First-principles data

CsTlI3 in Pm-3m, #221 | PBE+D3(BJ) | ΔHf: -1.1 eV atom⁻¹
AuAlTe2 in I4/mcm | DFT-LDA (remark: doubtful: it includes the strain energy of another functional's geometry) | ΔHf: 0.1 eV atom⁻¹
In2GaAlAs4 in Cm, #8 | DFT (PBEsol) | ΔHf: -0.3 eV atom⁻¹
Ge3N4 in I-43d, #220 | DFT-LDA | ΔHf: -0.4 eV atom⁻¹; vs expt.: Ge3N4 (phase not stated): formation enthalpy -15.1 kcal/mol (298 K)
ScTaSnAs in Pmmn, #59 | DFT (PBEsol) | ΔHf: -0.4 eV atom⁻¹
Cu6AlGe in Pmm2, #25 | vdW-DF-cx | ΔHf: -0.1 eV atom⁻¹
Ta3NbSe10 in Pmm2, #25 | r2SCAN meta-GGA | ΔHf: -0.5 eV atom⁻¹
Ta2WN3 in R32, #155 | revPBE | ΔHf: -0.8 eV atom⁻¹
TiZrO4 in I41/a | DFT (PBEsol) | ΔHf: -3.4 eV atom⁻¹; vs expt.: TiZrO4 (orthorhombic alpha-PbO2 type, disordered, Pbcn): formation enthalpy -3.481 eV/atom (powder, 298 K, oxide-melt solution calorimetry with tabulated oxide enthalpies)
NbMnN in I-4m2, #119 | DFT (PBEsol) (remark: doubtful: it includes the strain energy of another functional's geometry) | ΔHf: -0.6 eV atom⁻¹
Ba2OTe in P3m1, #156 | SevenNet-0 (machine-learned potential) | ΔHf: -1.9 eV atom⁻¹
Hf3TiO8 in Pmm2 | DFT-LDA | ΔHf: -3.8 eV atom⁻¹
TaNbBi2 in Imm2, #44 | DFT-LDA | ΔHf: 0.4 eV atom⁻¹
Cu2ScAl3O8 in R-3m, #166 | MACE-MPA-0 (machine-learned potential) | ΔHf: -2.5 eV atom⁻¹
VRe2As6 in P2/m, #10 | DFT (PBE) | ΔHf: -0.1 eV atom⁻¹
NaCuSnN2 in P-4m2, #115 | DFT (PBE) | ΔHf: 0.5 eV atom⁻¹
Pb8S2Se3Te3 in Pmm2, #25 | SevenNet-l3i5 (machine-learned potential) | ΔHf: -0.5 eV atom⁻¹
Sr2ZrTiO6 in P4/mmm, #123 | r2SCAN meta-GGA (remark: doubtful: it includes the strain energy of another functional's geometry) | ΔHf: -3.5 eV atom⁻¹
Pb3ZrSn2O9 in P-3m1, #164 | MACE-MPA-0 (machine-learned potential) | ΔHf: -1.9 eV atom⁻¹
TaWMo2Se8 in P-6m2, #187 | PET-OMat-S (machine-learned potential) (remark: doubtful: it includes the strain energy of another functional's geometry) | ΔHf: -0.6 eV atom⁻¹
Mn2FeNi in P4/mmm, #123 | WC (remark: doubtful: it includes the strain energy of another functional's geometry) | ΔHf: 0.1 eV atom⁻¹
Co4OsN4 in P-43m, #215 | DFT (PBE) (remark: doubtful: it includes the strain energy of another functional's geometry) | ΔHf: 0.4 eV atom⁻¹
ZrSi3O8 in Fmm2, #42 | rSCAN (remark: doubtful: it includes the strain energy of another functional's geometry) | ΔHf: -3.0 eV atom⁻¹
Ti3TaNb2C6 in P-6m2, #187 | r2SCAN meta-GGA (remark: doubtful: it includes the strain energy of another functional's geometry) | ΔHf: -0.2 eV atom⁻¹
AuGaSeTe in R3m, #160 | PBE+D3(BJ) | ΔHf: -0.1 eV atom⁻¹
NaK3H4 in Pmmm, #47 | PET-OMat-S (machine-learned potential) | ΔHf: -0.2 eV atom⁻¹
Mn2PCl in R-3m, #166 | PET-OMat-S (machine-learned potential) (remark: doubtful: it relaxed to a cell whose proportions differ from the given one's by over 8%) | ΔHf: -0.4 eV atom⁻¹
BiAlPAs in P3m1, #156 | PBE+D3 (remark: doubtful: it includes the strain energy of another functional's geometry) | ΔHf: -0.1 eV atom⁻¹
CeIr2Ga2 in I4/mmm, #139 | PET-OMat-S (machine-learned potential) | ΔHf: -0.7 eV atom⁻¹
NaZnVO4 in Cmcm, #63 | rev-vdW-DF2 (remark: doubtful: it includes the strain energy of another functional's geometry) | ΔHf: -2.2 eV atom⁻¹
Ga2Al3P5 in Imm2, #44 | DFT (PBEsol) | ΔHf: -0.5 eV atom⁻¹
Sr3P4 in Fdd2, #43 | r2SCAN meta-GGA | ΔHf: -1.1 eV atom⁻¹